| Compound | Symmetry | System | experiment | Theory | Result |
|---|---|---|---|---|---|
| Li2O | Pnma | +2.4% biaxial strain in the (001) plane | unstrained Li2O (Fm-3m): electronic permittivity = 2.68 (infrared reflectivity), refractive index = 1.644 (at 589 nm, handbook value) | PBEsol | lowest optical phonon at the zone centre (negative if imaginary) 149.0 cm⁻¹; mean electronic relative permittivity 3.107; long-wavelength refractive index (mean over directions) 1.763 |
| AuAsS₂ | Pm | - | - | r2SCAN+D3(BJ) | lowest optical phonon at the zone centre (negative if imaginary) 77.62 cm⁻¹ |
| HfScCoNi | Amm2 | - | - | SevenNet-0 (machine-learned potential) | lowest optical phonon at the zone centre (negative if imaginary) 81.71 cm⁻¹ |
| double perovskite MgLa₂GeO₆ | - | - | - | PET-OMAD-S (machine-learned potential) | lowest optical phonon at the zone centre (negative if imaginary) 101.3 cm⁻¹ |